Q: What does HSE06 give for orthorhombic WMoAuAl₅ (space group Pmm2, No. 25) (remark: without LO-TO splitting)?
A: The highest Γ-point phonon frequency is 409 cm⁻¹.

Task: estimate the GGA-PBEsol result for tetragonal ordered Mg₀.₁₂₅Cd₀.₈₇₅Te (space group I4̄2m, No. 121).
Answer: average volume per atom 34.1 Å^3/atom

Task: estimate the MS-B86bl result for La2Ni3MnSn4 (space group P-4m2) (remark: not the ground state; doubtful: it includes the strain energy of another functional's geometry).
Answer: formation energy -0.57 eV per atom

Q: What does RPA@r²SCAN give for CaIrO3-type gallium oxide (space group Cmcm, No. 63)?
A: The formation energy is -1.86 eV per atom.
Measurements on Ga2O3 (C2/m) find a formation enthalpy of -1089 kJ/mol (298 K, Kubaschewski thermochemical tables).

Task: estimate the GGA-PBEsol result for BaCdH4F8 (space group F222) (on the lattice of SrCdH4F8) (remark: doubtful).
Answer: directionally averaged hole effective mass (harmonic mean) 3.518 m₀

Task: estimate the GGA-PBEsol result for monoclinic Ni₇Zn₃ (space group C2/m, No. 12).
Answer: average volume per atom 11.0 Å^3/atom

Task: estimate the evGW0@PBEsol result for WMoAs2Br2 (space group P3m1) (+2% biaxial strain in the (0001) plane).
Answer: computed band-gap energy 0.84 eV

Q: What does rVV10 give for orthorhombic SnH₃BrClF (space group Pnma, No. 62)?
A: The directionally averaged hole effective mass (harmonic mean) is 3.033 m₀.

Q: What does r²SCAN give for SnWS4 (space group P-4m2)?
A: The average volume per atom is 20.7 Å^3/atom.

Task: estimate the HSE06+D3 result for monoclinic RhTeCl (space group C2/m, No. 12) (+2.4% shear, axes [001] and [010]).
Answer: computed band-gap energy 1.73 eV
In the lab, unstrained RhTeCl (C2/m) shows a band gap of 0.7 eV (295 K, transmission EELS excitation onset).

Q: What does PET-OMAD-S (machine-learned potential) give for cubic NbZrAl₄ (space group F4̄3m, No. 216)?
A: The Voigt–Reuss–Hill shear modulus is 84.61 GPa, the polycrystalline Young's modulus (Hill) is 204.6 GPa, the second-order elastic constant C11 is 232.8 GPa, the second-order elastic constant C12 is 59.44 GPa, the second-order elastic constant C44 is 83.26 GPa and the Poisson's ratio (Voigt–Reuss–Hill average) is 0.209.

Task: estimate the HSE06 result for BeHgCuS3 (space group Imm2).
Answer: computed band-gap energy 0.00 eV